Simulation summary

- Ag2MnSe4Si (Pmn21, orthorhombic): HSE06 calculated minimum direct band gap 2.01 eV, calculated SOC-corrected band gap 2.00 eV
- Cs2HfO3 (Cmcm, orthorhombic): HSE06 calculated minimum direct band gap 5.45 eV, calculated SOC-corrected band gap 5.41 eV
- beta-stannous selenide (Cmcm, orthorhombic): HSE06 calculated minimum direct band gap 0.72 eV, calculated SOC-corrected band gap 0.45 eV [experiment: SnSe (orthorhombic distorted rock salt): band gap = 0.9 eV (300 K, indirect); SnSe (orthorhombic layered Pmcn, Pnma): smallest direct gap = 1.05 eV (300 K, polarised white-light reflection/transmission)]
- C36GeSi35 (P3m1, trigonal): HSE06 calculated minimum direct band gap 4.03 eV
- K2PtTe2 (Immm, orthorhombic): HSE06 calculated minimum direct band gap 2.19 eV, calculated SOC-corrected band gap 1.38 eV
- As2Os3S4 (P21/c, monoclinic): HSE06 calculated minimum direct band gap 1.36 eV, calculated SOC-corrected band gap 1.15 eV
- B3 aluminium antimonide: HSE06 calculated minimum direct band gap 2.24 eV, calculated SOC-corrected band gap 1.55 eV [experiment: smallest direct gap = 2.22 eV (300 K, optical), band gap = 1.6 eV (300 K)]
- AuS2Tl (P4212, tetragonal): HSE06 calculated minimum direct band gap 1.31 eV, density 7.33 g cm⁻³